Simulation summary

sodium chromite [C2/m], at 4.5 GPa by DFT (PBE) => net spin moment 0.0 μB/atom
Mg2GeSiN4 [Pc], +1% uniaxial strain along [100] by DFT-LDA => longest Si bond length in the first coordination shell 1.765 Å, mean ε_trans -0.217 %
LiAg [Pm-3m], in the ScAg lattice by DFT (PBEsol) (remark: without LO-TO splitting) => highest phonon wavenumber at q = 0 (without LO–TO splitting) 227 cm^-1
Pd2Ni3 [C2/m], ferromagnetic (010) planes stacked antiferromagnetically by DFT (PBE) (remark: doubtful) => electronic DOS in a window of about ±0.4 eV centered on the Fermi energy 1.957 states/eV per atom
SnS2 [Fd-3m] by MACE-MPA-0+D3(BJ) (machine-learned potential) => volume 23 Å^3/atom
SrTi2ZrO6 [P4/mmm] by DFT (PBEsol) => volume 11 Å^3/atom
alpha-gallium, (100) biaxial strain, ε = +2.4% by DFT (PBE) => longest Ga bond length in the first coordination shell 2.800 Å, lattice strain Δd/d0 of the (100) planes -2.629 %
ordered Ta0.5Nb0.5MoCo6 [P-6m2], (0001) biaxial strain, ε = +1% by DFT (PBE) => volume 12 Å^3/atom
GeBi4Te7 [P-3m1] by DFT-LDA (remark: doubtful: it includes the strain energy of another functional's geometry) => ΔHf -0.2 eV atom⁻¹; vs observed: formation enthalpy -191 kJ/mol (quantitative DTA)
ScBiO2Te [I4mm] by PW91 => harmonic average of the effective mass of holes over crystal directions 0.308 m0
zinc-blende Sn0.5Ge0.5 by DFT (PBE) => volume 30 Å^3/atom
Ru2Ni2CuAl5 [P2/m] by DFT (PBE) => electronic DOS in a window of about ±0.2 eV centered on the Fermi energy 0.350 states/eV per atom